Compound; Theory; Remark; top zone-centre optical mode [cm-1]; lab value
CsCl-type BrCs; DFT-LDA; without LO-TO splitting; 81; highest zone-centre phonon = 76.39 cm⁻¹ (measured phonon dispersion)